Calculated properties

Ti2IrAl3 (P63/mmc), silver-for-iridium substitution, 1 out of 6 by HISS (remark: doubtful) -> net μ_spin per cell 16.39 μ_B
hexagonal samarium oxide (P-3m1) by r²SCAN -> electronic DOS in a window of about ±0.2 eV centered on the Fermi energy 1.709 states/eV per atom, spin polarisation of the electronic states near the Fermi level 100 %, maximum site-projected spin moment 4.877 μ_B
ZrTe2S (P21/m) by LAK (remark: doubtful: it includes the strain energy of another functional's geometry) -> formation enthalpy -0.86 eV per atom
NdP (Fm-3m), Ca substituting for Nd, 1 in 16 by SevenNet-l3i5 (machine-learned potential) -> substitution energy 0.89 eV
In4N2PSb (Amm2), ruthenium-for-antimony substitution, 1 out of 4 by PET-OMat-S (machine-learned potential) -> substitution energy 0.12 eV
Pt4Zn3Au (Fmm2) by GGA-PBEsol -> formation enthalpy -0.31 eV per atom
BaYPt2P2 (P-3m1), neutral P interstitial, 24-atom cell, from the pure elements by r²SCAN -> E_f 1.86 eV
BaRhCu2 (R-3m), (11-20) surface, 4.3 Å film by GGA-PBEsol -> electronic DOS in a window of about ±0.2 eV centered on the Fermi energy 0.610 states/eV per atom
Ca5Zn2Al (Fmmm), neutral zinc on the aluminum site, supercell size: 32 atoms by vdW-DF3-opt2 -> electronic DOS in a window of about ±0.4 eV centered on the Fermi energy 0.911 states/eV per atom
TiF (R-3m), sheet, 2 layers by HSE06+D3(BJ) -> computed E_gap 0.00 eV
nickel aluminate (NiAl2O4) (I41/amd), zinc-for-nickel substitution, 1 out of 4 by mBEEF -> spin polarisation of the electronic states near the Fermi level -100 %, net μ_spin per cell 6 μ_B
orthorhombic CuGeO3 (Pmma) by HSE (remark: not the ground state) -> computed largest energy gap near the Fermi level 3.316 eV, computed electronic gap between occupied and empty levels 3.316 eV, maximum site-projected spin moment 0.751 μ_B [experimental value: optical gap = 3.5 eV (roughly, at an unstated temperature, from the absorption edge)]